First-principles data

La<sub>2</sub>Se<sub>3</sub> (space group P-3m1) by RPBE+D3 → computed smallest direct gap 1.811 eV [lab value: La2Se3 (I-43d): band gap 2.3 eV]
LiF, external pressure of 12 GPa by DFT-LDA → computed smallest direct gap 10.27 eV [lab value: LiF (Fm-3m) at ambient pressure: band gap 13.7 eV (single crystal, optical absorption)]
sphalerite (ZnS), external pressure of 12 GPa by B3LYP → computed smallest direct gap 4.215 eV [lab value: ZnS (sphalerite, F-43m) at ambient pressure: band gap 3.7 eV (0 K)]
BaO (space group Fm-3m), on the lattice of SrO by GLLB-SC → computed smallest direct gap 2.875 eV [lab value: unstrained BaO (NaCl type, Fm-3m): smallest direct gap 3.98 eV (single crystal, 2 K, direct gap at X point)]
Al<sub>2</sub>InN<sub>3</sub> (space group P-3m1) by PBE0@PBE → computed smallest direct gap 4.909 eV
PtS (space group P42/mmc) by HSE03 → computed smallest direct gap 1.458 eV [lab value: optical gap 0.8 eV (300 K, direct)]
Ga<sub>2</sub>NP (space group Pmc2<sub>1</sub>) by WC (remark: doubtful: the gap is so narrow that the bands may be crossed or inverted) → computed smallest direct gap 0.157 eV
hexagonal diamond Si (space group P63/mmc), +1% uniaxial strain along [11-20] by GW (G0W0 from PBE) → computed smallest direct gap 1.520 eV [lab value: unstrained Si (phase not stated): smallest direct gap 3.4 eV (4 K)]
SrCd2As2 (space group P-3m1) by GGA-PBEsol → computed smallest direct gap 0.181 eV
LaKO<sub>2</sub> (space group R-3m) by WC → computed smallest direct gap 3.780 eV
zinc-blende BP (space group F-43m), -4.5% biaxial strain in the (111) plane, other dimensions held by PBE0 → computed smallest direct gap 4.436 eV [lab value: BP (F-43m): smallest direct gap 4.25 eV (film, photo- and electroreflectance)]
wurtzite BeO (space group P63mc) by GGA-PBEsol → computed smallest direct gap 7.524 eV [lab value: band gap 10.6 eV (wurtzite)]
Li<sub>2</sub>O (space group Fm-3m) by GW (G0W0 from PBE) → computed smallest direct gap 7.867 eV
zinc-blende GaP (space group F-43m), -0.5% biaxial strain in the (001) plane by HSE06@PBE → computed smallest direct gap 2.827 eV [lab value: unstrained GaP (zincblende, F-43m): smallest direct gap 2.78 eV (300 K)]
hexagonal La<sub>2</sub>O<sub>2</sub>S, (0001) biaxial strain, ε = +1.6% by HSE06@PBE → computed smallest direct gap 4.869 eV
8H-SiC (space group P63mc), started as P63mc (form 2) by HSE → computed smallest direct gap 3.895 eV [lab value: SiC (3C, F-43m): smallest direct gap 6.0 eV (298 K)]
AlInP<sub>2</sub> (space group P3m1), (0001) biaxial strain, ε = -1.5% by GW (G0W0 from PBE) → computed smallest direct gap 2.392 eV [lab value: Al0.5In0.5P (alloy, F-43m): smallest direct gap 2.61 eV (film, 6e+17 carriers per cm³, p-type cladding layer in laser structure, photoreflectance)]
PtRb<sub>2</sub>Se<sub>2</sub> (space group Immm), keeping the Rb<sub>2</sub>PtS<sub>2</sub> lattice by BLYP → computed smallest direct gap 1.791 eV
rock-salt SrS (space group Fm-3m), +1.2% uniaxial strain along [111] by HSE06@PBE → computed smallest direct gap 3.978 eV [lab value: unstrained SrS (NaCl structure, Fm-3m): smallest direct gap 4.83 eV (2 K, at X)]
B<sub>2</sub>NP (space group P-4m2), -0.5% uniaxial deformation along [001] by GLLB-SC → computed smallest direct gap 0.773 eV
Ge<sub>3</sub>Si (space group P-4m2), (001) biaxial strain, ε = -1.5% by vdW-DF-cx (remark: doubtful: the gap is so narrow that the bands may be crossed or inverted) → computed smallest direct gap 0.562 eV
zinc-blende AlP, -1% uniaxial deformation along [111] by HSE06@PBE → computed smallest direct gap 4.125 eV [lab value: unstrained AlP (F-43m): smallest direct gap 3.62 eV]
K<sub>2</sub>Te (space group Fm-3m), external pressure of 4.5 GPa by HSE06@PBE → computed smallest direct gap 3.666 eV
zinc-blende SiGe (space group F-43m), at 2 GPa by GGA-PBEsol → computed smallest direct gap 1.817 eV